KSbN2O8 (space group R-3), -1.5% biaxial strain in the (0001) plane
functional: PBE
strain perpendicular to the (0001) plane: 1.548 %

inverse perovskite Sc3AlN
functional: r2SCAN
K_0: 116 GPa

VPtTe4 (space group P2/m)
functional: LDA
net magnetic moment μ: 0.25 μB per atom

FeNbAs2Cl2 (space group P-6m2), +2% (0001) biaxial strain, out-of-plane dimension fixed
functional: PBE
net magnetic moment μ: 0.06 μB per atom

KLaSn2O6 (space group P4/mmm), ε_biax = -1% in the (110) plane
functional: PBEsol+SOC
remark: doubtful
hole conductivity effective mass (directional harmonic mean): 1.913 mₑ

Al2CO (aluminium monoxycarbide) (space group R3m)
functional: rSCAN
remark: doubtful: it includes the strain energy of another functional's geometry
ΔE_f: -1.30 eV per atom

Na4HgP2 (space group R-3m)
functional: PET-OMat-S (machine-learned potential)
cell volume per atom: 26.7 Å³/atom
experimental value: volume 26.32 Å³/atom (diffraction)

WS2 (tungsten(IV) sulfide), two-dimensional structure, +1.5% in-plane biaxial strain
functional: PET-OMAD-S (machine-learned potential)
ΔE vs. the undeformed cell: 7.413 meV per atom
mean in-plane 2D stress (positive = tensile): 2.675 N/m

Ni3Cu3Sn2 (space group Pmm2), -1% uniaxial strain along [001]
functional: PBEsol
density of states N(E) averaged over approximately E_F ± 0.2 eV: 0.497 states/eV per atom
ΔE vs. the undeformed cell: 0.486 meV per atom
axial stress under uniaxial loading (tensile positive): -1.173 GPa

fcc cobalt metal
functional: PBEsol
cell volume per atom: 10.4 Å³/atom
experimental value: volume 11.13 Å³/atom (diffraction)

lonsdaleite (carbon) (space group P63/mmc), +2% (0001) biaxial strain, out-of-plane dimension fixed
functional: MACE-MPA-0 (machine-learned potential)
ΔE vs. the undeformed cell: 17.60 meV per atom
average in-plane stress (σ_xx + σ_yy)/2 (tensile > 0): 23.76 GPa

PtSe2 (platinum(IV) selenide), two-dimensional structure, +0.75% in-plane biaxial strain
functional: PBEsol+SOC
EA: 4.38 eV

La2ZnTi3O10 (space group I-4m2), +1% biaxial strain in the (001) plane
functional: SevenNet-l3i5 (machine-learned potential)
ΔE vs. the undeformed cell: 1.677 meV per atom
average in-plane stress (σ_xx + σ_yy)/2 (tensile > 0): 2.113 GPa

TiPtSe4 (space group P2/m)
functional: PBEsol
remark: doubtful: it includes the strain energy of another functional's geometry
ΔE_f: -0.66 eV per atom

B2 MgAg (space group Pm-3m)
functional: PBE
elastic stiffness coefficient c44: 54.08 GPa
experimental value: C44 48 GPa (B2, single crystal, 298 K)

ZrSn2PtSe8, sheet, +1.5% biaxial strain in its plane
functional: PBE0@PBE
calculated energy gap: 1.60 eV

NiGe (nickel monogermanide) (space group Pmmn)
functional: PBE
density of states N(E) averaged over approximately E_F ± 0.2 eV: 0.338 states/eV per atom
Fermi velocity averaged over the Fermi surface: 5.607 10⁵ m/s

RbGeI3 (space group Pm-3m)
functional: LDA
ΔE_f: -1.20 eV per atom

TiHfCN (space group R3m)
functional: MS2
density of states N(E) averaged over approximately E_F ± 0.2 eV: 0.276 states/eV per atom
Fermi velocity averaged over the Fermi surface: 7.179 10⁵ m/s

BaFe2S4 (space group P6322), +2% strain applied along the [11-20] axis
functional: PBEsol+U
net magnetic moment μ: 0.00 μB per atom

hexagonal cadmium(II) selenide, ε_biax = +1.5% in the (0001) plane
functional: PBEsol
lattice parameter a: 4.360 Å
lattice constant c: 6.917 Å
theoretical density: 5.582 g cm⁻³
average nearest-neighbor distance: 2.642 Å
distance from cadmium to the closest atom in its first coordination shell: 2.642 Å
maximum first-shell bond length around cadmium: 2.646 Å
experimental value: unstrained CdSe (hexagonal, P63mc): a = 4.3, c = 7.011 Å (297 K); unstrained CdSe (hexagonal, class 6mm, P63mc): density 5.68 g/cm³

CaBAs (space group C2/m), ε_biax = -1.2% in the (001) plane
functional: r2SCAN
density of states N(E) averaged over approximately E_F ± 0.2 eV: 0.702 states/eV per atom
ΔE vs. the undeformed cell: 1.857 meV per atom
average in-plane stress (σ_xx + σ_yy)/2 (tensile > 0): -1.072 GPa

Sr4La2Mn6O13 (space group Fmmm)
functional: PBE+U
maximum spin magnetic moment on a single atom: 4.390 μ_B

HgZn5Te6 (space group Cm), ε_biax = -2% in the (100) plane
functional: PBEsol
hole conductivity effective mass (directional harmonic mean): 0.161 mₑ
ΔE vs. the undeformed cell: 7.611 meV per atom
average in-plane stress (σ_xx + σ_yy)/2 (tensile > 0): -2.088 GPa